DFT results

compound; space group; case; theory; result; experiment
fergusonite YNbO4; C2/c; -; HSE06; computed E_g^dir 5.450 eV; band gap = 4.4 eV (transmittance)
C4H12Pb; #62; -; HISS; "computed E_g^dir 5.928 eV; directionally averaged hole effective mass (harmonic mean) 4.402 m₀"; -
zinc blende CdS; #216; +1% uniaxial strain along [110]; optB88-vdW; computed E_g^dir 0.853 eV; unstrained CdS (sphalerite, F-43m): band gap = 2.42 eV (298 K)
Ca2ClN; #166; -; TPSS; computed E_g^dir 2.395 eV; -